First-principles data

According to MACE-MPA-0 (machine-learned potential), InAl₂Ga₃N₆ [Cm] has a formation energy of -0.72 eV/atom.
At the GGA-PBE level, Mn on a lattice site (Mn_Mo) in bcc Mo (1 in 32) shows a density of states within about 0.4 eV of the Fermi level of 0.708 states/eV per atom, a spin polarisation near the Fermi level of 6.63 %, a net spin moment of the cell of 2.723 μB and a largest spin moment on one atom of 2.476 μB.
According to GGA-PBE, the (0001) surface of trigonal Te [P3121] (5.9 Å film) has an ionization energy of 5.33 eV. As measured, Te (P3121) has an ionisation energy of 4.9 eV (photoemission threshold).
According to GGA-PBE, the (110) surface of ZnTe [F-43m] (6.4 Å film) has an ionization energy of 5.25 eV. In experiments on it, the ionisation energy is 5.76 eV ((110) face).